Calculated properties

## BaGa2Ge2O8 (C2/c)
r2SCAN results
volume: 15.8 A^3/atom
lab value: volume = 15.65 Å³/atom (diffraction)

## La$_{2}$Sn$_{3}$ (P$\bar{1}$, no. 2)
r2SCAN results
volume: 30.3 A^3/atom

## stannite CuZn$_{2}$GaSe$_{4}$
r2SCAN results
volume: 22.3 A^3/atom

## Nd$_{4}$O$_{4}$Se$_{3}$ (Amm2, no. 38)
r²SCAN+rVV10 results
volume: 19.8 A^3/atom
lab value: volume = 19.66 Å³/atom (293 K, diffraction)